Simulation summary

Within transition-state theory on ωB97M-V//PBE0-D3(BJ), the gas-phase reaction Mo(NtBu)2(NMe2)2 + HF → Mo(NtBu)2F(NMe2) + HNMe2 (remark: not checked against measurements; the reactants first form a complex; the barrier from the reactants' complex may be much higher) is found to have a log10 of the rate per molecule in s⁻¹ under 100 Pa of the co-reactant (200 °C) of 4.7, a log10 of the rate per molecule in s⁻¹ under 100 Pa of the co-reactant (300 °C) of 4.3 and a log10 of the rate per molecule in s⁻¹ under 100 Pa of the co-reactant (400 °C) of 4.0.
oxygen vacancy occupied by one hydrogen atom in low-density amorphous InGaZnO₄ (ρ = 4.75 g/cm³) (defect charge -1, H lying 2.50 Å from the closest O and bound to Zn at 1.62 Å and to In at 1.93 and 2.22 Å) was studied in DFT-r2SCAN (remark: a learned potential made the glass; this method's wavenumbers just missed their lab check), where its highest harmonic wavenumber of H equals 1598 cm-1 and its Bader charge of H equals -0.48 e.
a short-circuited capacitor of tetragonal P4mm BaTiO₃(001) with Co-terminated CoAl(001) electrodes (16 cation planes thick, ending in TiO2 below and BaO above, CsCl-type CoAl strained to fit the film, abrupt single-domain model) was studied in PBEsol on r2SCAN+rVV10 geometries (remark: not checked against measurements; carriers spilled into the film in r2SCAN+rVV10, so barriers and fields reflect a pinned band edge, not the interface; sensitive to spin), where its difference between the polarities in the two interfaces' mean electron barrier (polarized up minus down) equals -0.01 eV.
Within optB88-vdW//rev-vdW-DF2, Ti(C6H6) adsorbed on Si-terminated C54-TiSi2(111) (remark: the same calculation in rev-vdW-DF2 missed its lab check) is found to have a formation energy (against Ti(s), CH4(g) and H2(g)) of 4.10 eV.
Within r2SCAN ΔSCF on r2SCAN+rVV10 geometries, a surface Ru atom (bonded to O and 9 Ru, and to C and Ru of the adsorbate; 1.1 Å below the adsorbate-free surface's top heavy atom; one of 2 alike) beside the adsorbed product of the step Ru(dmbd)(CO)3 → Ru(dmbd)(CO)2* + CO* (dmbd = 2,3-dimethylbutadiene) on O(2×2)/Ru(0001) surface with hcp-site O at 1/4 ML coverage (at a coverage of 0.99/nm²) (remark: its lab check passed, but had no case like this; the product may have lower forms) is found to have a core-level Ru 3d5/2 binding energy (from the Fermi level, calibrated to one measured line) of 280.08 eV, a core-level Ru 3d5/2 binding-energy shift (relative to the substrate's own line) of 0.08 eV, an initial-state part of the Ru 3d5/2 shift (relative to the substrate's own line) of 0.10 eV and a final-state (screening) part of the Ru 3d5/2 shift (relative to the substrate's own line) of -0.02 eV.
The etch step (*N)ZrF3 + HF(g) → *NH + ZrF4(g) (HF breaking the last Zr-N back bond; once the site has reacted with 2 HF; Zr in place of the reacting Si atom; the site also has a dative bond to *NH2) on NH₂/NH-terminated β-Si₃N₄(0001) (6.0 NH₂/nm², 6.0 NH/nm²) (cell area 1.50 nm²) was studied in transition-state theory on HSE06-D3(BJ)//r2SCAN+rVV10 with a ωB97M-V cluster correction (remark: r2SCAN+rVV10 missed its lab check on barriers; the products lie above the transition state), where its log10 of the rate of crossing the barrier in s⁻¹ (from the gas at 1 Torr, per free site, 250 °C) equals -1.4 and its log10 of the rate of crossing the barrier in s⁻¹ (from the gas at 1 Torr, per free site, 600 °C) equals 0.2.
tetragonal molybdenum monoboride was studied in rev-vdW-DF2 (remark: not checked against measurements), where its energy of formation equals -0.51 eV per atom. Experimentally, it has a formation enthalpy of -103.9 kJ/mol (powder, 298 K).
Within PBE0-D3(BJ)//ωB97X-D3(BJ), the gas-phase ion-pair formation e⁻ + Ru(allyl)Br(CO)3 → Ru(allyl)Br(CO)2⁻ + CO⁺ + e⁻ (remark: not checked against measurements) is found to have a thermochemical threshold energy at 0 K of 13.54 eV.
Within rev-vdW-DF2, the reaction AlH* → Al* + H* on Mo(110) (remark: this method puts whole depositions too far uphill) is found to have a reaction energy (each species adsorbed separately) of -0.38 eV.
Within RPBE ΔSCF on r2SCAN+rVV10 geometries, an S atom (bonded to C and S; one of 2 alike) of gaseous dimethyl disulfide (Me2S2) (single molecule in vacuum) is found to have a core-level S 2p3/2 binding energy (from the vacuum level, calibrated to one measured line) of 169.19 eV and a core-level S 2p3/2 binding-energy shift (relative to S bonded to 2 H in gaseous H2S) of -1.01 eV.
The etch step *CoCl + *Cl → CoCl2(g) (the Co is an adatom, and takes Cl from the terrace) on Co(0001) with 7.1 Cl per nm² on its terrace (0.84 nm² cell) was studied in r2SCAN+rVV10, where its Bader charge of the reacting Cl atom at the transition state equals -0.54 e.
Within transition-state theory on optB88-vdW//r2SCAN+rVV10, the reaction Hf(NMe2)4 → C8H23HfN4* + H* (by C-H scission; Hf(NMe2)4 = tetrakis(dimethylamido)hafnium) at a full inhibitor layer of butylamine (bound by BuNH2 → C4H10N* + ½ H2; 6.1 per nm²), less one molecule per cell, on clean copper (111) surface (at a gas pressure of 10 Pa, in a 1.48 nm² simulation cell) (remark: not checked against measurements; a product has no bond to the surface, and might desorb; assumes that the H is carried off; with estimated vibrations) is found to have a log10 of the net rate per site in s⁻¹, ignoring competing reactions (150 °C) of -27.8, a log10 of the net rate per site in s⁻¹, ignoring competing reactions (250 °C) of -23.5 and a log10 of the net rate per site in s⁻¹, ignoring competing reactions (350 °C) of -20.6.
Within ωB97M-V//ωB97X-D3(BJ), the gas-phase ion-pair formation e⁻ + MoCpCl2 → MoCpCl⁺ + Cl⁻ + e⁻ (remark: not checked against measurements) is found to have a thermochemical threshold energy at 0 K of 6.95 eV.
the gas-phase dissociation GaH3(PMe3) → GaH3 + PMe3 was studied in B2GP-PLYP-D3(BJ)//ωB97X-D3(BJ) (remark: not checked against measurements), where its bond dissociation energy at 0 K equals 1.07 eV.
Within PBE0-D3(BJ)//ωB97X-D3(BJ), the dipolar dissociation (DD) channel e⁻ + NiO(OH) → O⁻ + [Ni(OH)]⁺ + e⁻ (gas phase) (remark: not checked against measurements) is found to have a thermochemical threshold energy at 0 K of 10.79 eV.
Within TASK, an O vacancy near the interface of amorphous HfO2 on amorphous In3GaZn2O8 (0.0 Å into the amorphous HfO2 from interface 2) (remark: one site in one model; shallow levels aren't counted; includes a wider rearrangement of the stack; a lower structure may be missing) is found to have a stable charge across the gap of amorphous In3GaZn2O8 of 2 e.
The reaction NH3(g) → NH2* + H* (dissociative adsorption) at neighbouring atoms of two dimers in one row (bare Ge and bare Ge) on clean Si(001)-(2×1) (2.36 nm² supercell) was studied in rev-vdW-DF2//r2SCAN+rVV10 (remark: r2SCAN+rVV10 missed its lab check on barriers; a state with two lone dangling bonds may have a lower, spin-polarized form), where its transition-state energy (relative to the separated reactants) equals 0.12 eV and its reverse barrier equals 0.60 eV.
Within PBE0-D3(BJ)/SMD//B3LYP-D4, the aqueous cleavage of the Si-O bond of Si(OH)2-O in the ring Si(OH)2O(SiH2O)3 (a cluster model of SiO2) by HF2⁻ (explicit solvation by 3 further H2O, 1 mol dm⁻³ etchant, by an associative mechanism) (remark: this method missed its lab check) is found to have a Gibbs energy of the reactant complex relative to the separated reactants (25 °C) of 10.1 kJ/mol, a Gibbs energy of the first transition state relative to the separated reactants (Si-F forms, 25 °C) of 50.2 kJ/mol, a Gibbs energy of the intermediate relative to the separated reactants (adduct, 25 °C) of 35.3 kJ/mol, a Gibbs energy of the second transition state relative to the separated reactants (Si-O breaks and H transfer, 25 °C) of 44.4 kJ/mol and a Gibbs energy of the product complex relative to the separated reactants (25 °C) of 12.4 kJ/mol.
an isolated Ti⁰–Rh⁰ atom pair (ΔE = E_pair − ΣE_atom, lowest electronic state identified) was studied in scalar-relativistic PBE0 (remark: not checked against measurements), where its interaction energy (0.6 Å apart) equals 950.8 eV, its interaction energy (0.7 Å apart) equals 530.0 eV, its interaction energy (0.8 Å apart) equals 298.0 eV, its interaction energy (0.9 Å apart) equals 172.3 eV, its interaction energy (1 Å apart) equals 101.4 eV and its interaction energy (1.1 Å apart) equals 59.40 eV.
a shorted capacitor of polar (Pca21) Hf0.5Zr0.5O2 (001) between Mo(110) electrodes (8 cation planes thick, ordered alloy, bcc Mo strained to fit the film, abrupt single-domain model, polarization counted from cubic fluorite, with Y in place of all the outermost cations and 1/2 O removed for each outermost cation at its top interface, polarized toward the top interface) was studied in PBEsol with a finer k-mesh on r2SCAN+rVV10 geometries (remark: the same calculation in HSE06 missed its lab check), where its electron barrier (interface that the polarization points away from) equals 1.27 eV, its electron barrier (interface that the polarization points toward) equals 0.71 eV, its hole barrier (interface that the polarization points away from) equals 2.74 eV and its hole barrier (interface that the polarization points toward) equals 3.30 eV.
Within PBEsol + Boltzmann transport with a constant mean free path, Ir₂Y₅ [C2/c] (r2SCAN-optimized geometry with lattice parameters b < c < a) (remark: the same calculation in r2SCAN missed its lab check) is found to have an apparent carrier density from the size of the mean Hall coefficient at 295 K of 2.44 ×10²² cm⁻³ and a Hall mobility at 295 K per nm of mean free path of 0.929 cm²/(V s).
Within rev-vdW-DF2, Si₂ on Si-terminated Mo₃Si(110) (remark: this method missed its lab check) is found to have a formation energy (against SiH4(g) and H2(g)) of -1.17 eV.
Si in place of one Al atom 5.4 Å below the Al-terminated Al3Ti(110) surface was studied in RPBE on rescaled rev-vdW-DF2 geometries (remark: the same calculation in rev-vdW-DF2 missed its lab check on pure metals), where its substitution energy (Si taken from solid Si, Al returned to solid Al) equals -0.13 eV.
Within DFT (LDA), boron-doped wurtzite GaN (4.17% of cation sites) ((0001) film, -2% biaxial strain, one Ga₄₆B₂N₄₈ SQS) (remark: not checked against measurements) is found to have a longitudinal sound speed along c at open circuit of 8.52 km/s.
The etch step *ReBr2 + *Br → ReBr3(g) (the Re is an adatom, and takes Br from the terrace) on Re(0001) with 3.8 Br per nm² on its terrace (1.05 nm² cell) was studied in rev-vdW-DF2//r2SCAN+rVV10 (remark: not checked against measurements), where its reaction energy (to the adsorbed product in its lowest form found) equals 0.63 eV.
Within LAK on r2SCAN geometries, an O atom (bonded to 3 In and 1 Ga; 3.89 Å from the defect) at interstitial H (charge +1; as a hydroxyl; nearest metals Ga at 2.3 Å, Ga at 2.3 Å, Zn at 2.4 Å, Zn at 2.5 Å and In at 2.6 Å) in amorphous multicomponent oxide with In, Ga and Zn cations in a mole ratio of 2:2:1 (remark: such values missed their lab check; a learned potential made the glass; includes a lasting rearrangement of the glass) is found to have a quadrupole coupling C_Q of ¹⁷O of -2.41 MHz.
Within PBEsol on rescaled r2SCAN geometries, an isolated 1.12 nm thick (100) slab of platinum silicide [Pnma] (16-atomic-layer slab, both surfaces Si-terminated, unrelaxed spacing of 0.96 Å to the subsurface Pt layer, T = 300 K, transport along [010]) (remark: not checked against measurements) is found to have a ballistic conductance per width (Fermi level shifted by -0.2 eV) of 6.60 G₀/nm, a ballistic conductance per width (Fermi level shifted by -0.1 eV) of 6.28 G₀/nm, a ballistic conductance per width (Fermi level shifted by +0.1 eV) of 6.12 G₀/nm and a ballistic conductance per width (Fermi level shifted by +0.2 eV) of 5.77 G₀/nm.
An O atom (bonded to 3 In and 1 Ga at 1.85 to 2.22 Å) in amorphous In-Ga oxide (In:Ga = 3:1) (defect-free, quenched sample 3) was studied in HSE06 on r2SCAN geometries (remark: such values missed their lab check; a learned potential made the glass), where its quadrupole coupling C_Q of ¹⁷O equals 1.93 MHz.
C₆Li [P6/mmm] ((11-20)-oriented single crystal, current in the (11-20) plane at 90° to [0001], completely diffuse boundary scattering at the surfaces) was studied in r2SCAN + a Boltzmann size-effect model (remark: not checked against measurements; its bulk resistivity comes from a calculation that missed its lab check), where its thin-film resistivity at 295 K (5 nm thick) equals 8.17 μΩ cm, its thin-film resistivity at 295 K (10 nm thick) equals 5.87 μΩ cm and its thin-film resistivity at 295 K (20 nm thick) equals 4.39 μΩ cm.
the sublimation 1/2 Cu2(C10H19N2)2(s) → CuC10H19N2(g) (C10H19N2 has SMILES CC(C)(C)N=C1CCC(C)(C)[N-]1) (P21/c molecular crystal with 2 formula units in the primitive unit cell) was studied in r2SCAN+rVV10//rev-vdW-DF2 (remark: the same calculation in rev-vdW-DF2 missed its lab check on differences between like compounds), where its static sublimation energy (no vibrations) equals 334.7 kJ/mol and its sublimation enthalpy at 298 K equals 327.9 kJ/mol.
Within a collision-limit estimate on ωB97M(2)//PBE0-D3(BJ), the gas-phase reaction [In(OMe)]2 → 2 In(OMe) (remark: not checked against measurements) is found to have a log10 of an upper bound on the high-pressure rate constant in s⁻¹ (200 °C) of 0.7, a log10 of an upper bound on the high-pressure rate constant in s⁻¹ (300 °C) of 3.7 and a log10 of an upper bound on the high-pressure rate constant in s⁻¹ (400 °C) of 5.8.
S occupying a Co site at the coincidence-site-lattice Σ5 (310)[001] symmetric tilt boundary in fluorite CoSi₂ (substitutional at a Co site 0.3 Å from the GB plane, one solute per 0.89 nm²) was studied in DFT-r2SCAN (remark: not checked against measurements; a lower, rearranged form isn't counted), where its segregation energy from a substitutional site in bulk CoSi2 (negative if bound) equals 0.22 eV.